With r2SCAN+rVV10, we obtain for HfTaNbWSi2 [Ama2] (remark: doubtful: it includes the strain energy of another functional's geometry) a formation energy of -0.54 eV per atom.
Calculations on monoclinic Co1 Cu1 O7 P2 [C2, no. 5] (at a pressure of 8 GPa) with LDA+U yield a largest spin moment on one atom of 2.719 μB.
Calculations on trigonal Cu1 S1 [P3m1, no. 156] with SevenNet-0 (machine-learned potential) yield a volume of 17.6 Å³ per atom. When Cu1 S1 (P63/mmc) is measured, the volume is 17.01 Å³/atom (diffraction).
With N12, we obtain for orthorhombic Ba1 Bi1 Cu2 Sb1 [Pmmn, no. 59] (remark: doubtful: it includes the strain energy of another functional's geometry) a formation energy of -0.42 eV per atom.